Task: estimate the GAM result for La8As2PNS3 (C2/m, monoclinic).
Answer: volume 29.0 Å³ per atom

Task: estimate the rVV10 result for CuC3NH4I (P-1, triclinic).
Answer: volume 12.6 Å³ per atom
In experiments on it, the volume is 13.11 Å³/atom (293 K, diffraction).

Q: What does HSE06 give for FeCoGe4 (Cmmm, orthorhombic) (remark: doubtful)?
A: The volume is 16.8 Å³ per atom.

Task: estimate the PBEsol result for Sn5As4P (I4/mmm).
Answer: volume 22.9 Å³ per atom

Q: What does r2SCAN give for Rh4Ni2In2BC (I4/mmm)?
A: The volume is 13.0 Å³ per atom.

Task: estimate the r²SCAN+rVV10 result for Fe5Ir4 (I4/mmm, tetragonal) (remark: not the ground state).
Answer: volume 13.1 Å³ per atom

Task: estimate the LC-ωPBE result for RbLuPo2 (R-3m).
Answer: volume 38.1 Å³ per atom

Q: What does PET-OMAD-S (machine-learned potential) give for Tl3ClBr2 (Immm, orthorhombic)?
A: The volume is 34.0 Å³ per atom.

Q: What does r2SCAN give for In2Sn5 (Immm)?
A: The volume is 27.7 Å³ per atom.

Q: What does r2SCAN give for Ti3Ru2Rh (P4/mmm, tetragonal)?
A: The volume is 14.6 Å³ per atom.

Q: What does MACE-MPA-0 (machine-learned potential) give for Mg2GeO4 (Cmc2_1, orthorhombic)?
A: The volume is 9.7 Å³ per atom.
Experiment gives Mg2GeO4 (Fd-3m) a volume of 10.01 Å³/atom (diffraction).

Q: What does r2SCAN give for InAl3As3Sb (R3m, rhombohedral)?
A: The volume is 25.8 Å³ per atom.

Task: estimate the PBEsol result for Mn2Fe4GeGa (Amm2).
Answer: volume 11.3 Å³ per atom

Task: estimate the HSE06 result for Ti4Fe3RuAl8 (P-43m).
Answer: volume 13.4 Å³ per atom

Task: estimate the PBEsol result for HfSe2 (Pca2_1, orthorhombic).
Answer: volume 22.1 Å³ per atom

Task: estimate the MACE-MPA-0 (machine-learned potential) result for CoCu8 (I4/mmm).
Answer: volume 11.9 Å³ per atom